Simulation summary

compound  symmetry  case  method  mean atomic volume [A^3/atom]  measured
ordered CsFeSn0.125Si1.875O6  P1, no. 1  -  r2SCAN+U  17  -
Ta3Hg2C2  R-3m, no. 166  -  DFT (r2SCAN)  15  -
YNiGe2  Cmcm, no. 63  -  DFT (r2SCAN)  18  -
Ca6Sn2O  Fm-3m, no. 225  -  DFT (r2SCAN)  26  -
Cu4Se3  P63/m, no. 176  -  DFT (r2SCAN)  22  -
CsAgF4 (caesium tetrafluoroargentate(III))  Cmc21, no. 36  -  r2SCAN+rVV10  20  -
NiSc2O4  P4122, no. 91  -  r2SCAN+U  12  -
Zn3TeO6 (trizinc tellurate)  Ia-3, no. 206  -  DFT (r2SCAN)  11  Zn3TeO6 (C2/c): volume = 11.32 Å³/atom (293 K, diffraction)
Ba3Ni2C6  R-3m, no. 166  -  r2SCAN+rVV10  20  -
Gd2O5  C2/m  -  r2SCAN+rVV10  14  -
Bi12AuGa11O48  C2/m, no. 12  -  hybrid DFT (HSE06)  12  -
Ti16Ge5N12  P-6m2, no. 187  -  DFT (r2SCAN)  11  -
CaAlGeN3  P21  -  r2SCAN+rVV10  12  -
Ca3V12SbO32  Cm, no. 8  -  hybrid DFT (HSE06)  14  -
Ni6Ga2O9  P-31m, no. 162  -  r2SCAN+U  10  -
Li6Ba8Mg2NF23  Imm2, no. 44  -  DFT (r2SCAN)  13  -
K2Sr2Mg5Ti2Sb6TeO30  P3, no. 143  -  r2SCAN+rVV10  13  -
RuBr2 (ruthenium dibromide)  P-3m1, no. 164  -  optB86b-vdW  23  -
Hf2Zr7N10  R-3m, no. 166  -  DFT (r2SCAN)  12  -
Co2SiP  C2/m, no. 12  -  DFT (r2SCAN)  12  -
Mn35Sb2O40  P-1, no. 2  -  r2SCAN+U  11  -
AuTi6O12Cl  C2/c  -  hybrid DFT (HSE06)  19  -
powellite (calcium molybdenum oxide)  -  -  r2SCAN+U  13  volume = 12.98 Å³/atom (diffraction)
Al2S3 (dialuminum trisulfide)  I41/amd, no. 141  -  HSE06+D3  18  -
CaY14HfON15  P4mm, no. 99  -  r2SCAN+rVV10  14  -
LiSc2Ti2N5  P41, no. 76  -  hybrid DFT (HSE06)  10  -
V9Te8  P3m1  -  DFT (r2SCAN)  22  -
Li3Ca9Nd3Mg34Zn9  R3m, no. 160  -  DFT (r2SCAN)  24  -
Ag2Cd7S8  I-4m2, no. 119  -  r2SCAN+rVV10  25  -
BaCoN  P4/mmm, no. 123  -  DFT (r2SCAN)  20  -
HeY8N8  F-43m, no. 216  nonmagnetic calculation  DFT (r2SCAN)  14  -
Hf3Sn2C2  P-3m1, no. 164  -  DFT (r2SCAN)  17  -